Simulation summary

We ran HSEsol on trigonal Pb2SnHf3O9 (No. 164) and found that its calculated bandgap is 3.12 eV. We ran PBE0@PBE on spinel cadmium indium oxide (No. 227) and found that its calculated bandgap is 2.97 eV. When orthorhombic AuTe2I (No. 51) (+4.5% shear deformation between [010] and [100]) is calculated with PBE, the calculated bandgap is 0.00 eV. We ran HSE06@PBE on monoclinic HfPtS2Se2 (No. 10) and found that its calculated bandgap is 0.95 eV. When tetragonal Pb2ZrTiO6 (lead zirconate titanate 50/50) (No. 99) (ε_[110] = +1%, uniaxial) is calculated with HSE06, the calculated bandgap is 3.72 eV. We ran HSE06@PBE on tetragonal Hf3ZrSe8 (No. 111) and found that its calculated bandgap is 1.25 eV. When orthorhombic LaHfNO2 (No. 51) is calculated with HSE06@PBE, the calculated bandgap is 2.50 eV. When LaHfNO2 (Pnma) is measured, the band gap is 3.35 eV. We ran HSEsol on tetragonal ScInN2 (No. 123) (pressurized to 3 GPa) and found that its calculated bandgap is 1.47 eV. We ran HSE06 on a sheet of GeSe (+3% uniaxial strain along a shortest lattice vector) (remark: doubtful: the k-points may have missed a band edge, or a crossing of bands) and found that its calculated bandgap is 1.26 eV. We ran LAK on zinc-blende hafnium(III) nitride ((001) in-plane biaxial strain of +2.4%) and found that its calculated bandgap is 0.00 eV. As measured, unstrained HfN (Fm-3m) has a band gap of 0 eV (a metal, no gap). When cubic SnO (tin(II) oxide) (No. 225) is calculated with PBE, the calculated bandgap is 0.00 eV. When SnO (P4/nmm) is measured, the band gap is 0.7 eV. When trigonal Mg2CdZnO4 (No. 156) is calculated with PBEsol, the calculated bandgap is 0.98 eV. We ran GW (G0W0 from PBE) on trigonal AlGaSb2 (No. 156) and found that its calculated bandgap is 0.74 eV. When trigonal GaAl3N4 (No. 156) (ε_[0001] = +0.8%, uniaxial) is calculated with LAK, the calculated bandgap is 4.13 eV. In experiments on GaAl3N4 (alloy, P63mc), the band gap is 5.2 eV (film, doped, 295 K, photoluminescence). When tetragonal KCuO (No. 139) is calculated with PBEsol+U, the calculated bandgap is 1.73 eV. When α-tungsten diphosphide (ε_[001] = +2.4%, uniaxial) is calculated with PBEsol, the calculated bandgap is 0.00 eV. Experiment gives unstrained WP2 (Cmc21) a band gap of 0 eV (a metal, no gap). When rhombohedral AlBNAs (No. 160) is calculated with r²SCAN, the calculated bandgap is 0.00 eV. When InGaN2 (P3m1) (+1% biaxial strain in the (10-10) plane) is calculated with PBEsol, the calculated bandgap is 0.16 eV. In the lab, In0.5Ga0.5N (alloy, wurtzite, P63mc) shows a band gap of 1.75 eV (film, 295 K, optical absorption). When WC-type NbN (P-6m2) (+0.5% uniaxial strain along [0001]) is calculated with PBE, the calculated bandgap is 0.00 eV. Measurements on unstrained NbN (Fm-3m) find a band gap of 0 eV (a metal, no gap). When SrPbO3 (Pm-3m) is calculated with PBE, the calculated bandgap is 0.00 eV. Measurements on SrPbO3 (Pnma) find a band gap of 1.76 eV (optical). We ran GW (G0W0 from PBEsol) on tetragonal NiSi3P4 (No. 121) (pressurized to 4 GPa) and found that its calculated bandgap is 0.51 eV. We ran HSE06@PBE on hexagonal Ga2SeS (No. 186) (ε_[1-100] = +2%, uniaxial) and found that its calculated bandgap is 1.79 eV. We ran HSE06@PBE on alpha-lithium aluminium oxide ((0001) in-plane biaxial strain of -1.2%) and found that its calculated bandgap is 8.66 eV. We ran PBE0@PBE on monoclinic CsRbGa6 (No. 8) (remark: doubtful: the k-points may have missed a band edge, or a crossing of bands) and found that its calculated bandgap is 1.10 eV. We ran LDA on monoclinic VSn2S2Se4 (No. 8) ((001) in-plane biaxial strain of +2.25%) and found that its calculated bandgap is 0.00 eV. When monoclinic CsRbGe2Cl6 (No. 6) (ε_[100] = -1.6%, uniaxial) is calculated with HSE06, the calculated bandgap is 4.63 eV. When tetragonal KMgP (No. 129) ((110) in-plane biaxial strain of -1.5%) is calculated with HSE06@PBE, the calculated bandgap is 2.71 eV. When ScSb3Se2Te4 (R3m) is calculated with LDA, the calculated bandgap is 0.24 eV. We ran LDA on an isolated sheet of Mg2IBr3 and found that its calculated bandgap is 3.26 eV. We ran PBEsol on MnS (Cmc21) (-1.5% uniaxial strain along [100]) and found that its calculated bandgap is 1.08 eV. We ran HSE06 on trigonal Zr2SeTe3 (No. 156) (pressurized to 6 GPa) and found that its calculated bandgap is 0.00 eV. We ran PBE0@PBE on orthorhombic zinc silicon nitride ((001) in-plane biaxial strain of +0.5%) and found that its calculated bandgap is 5.50 eV.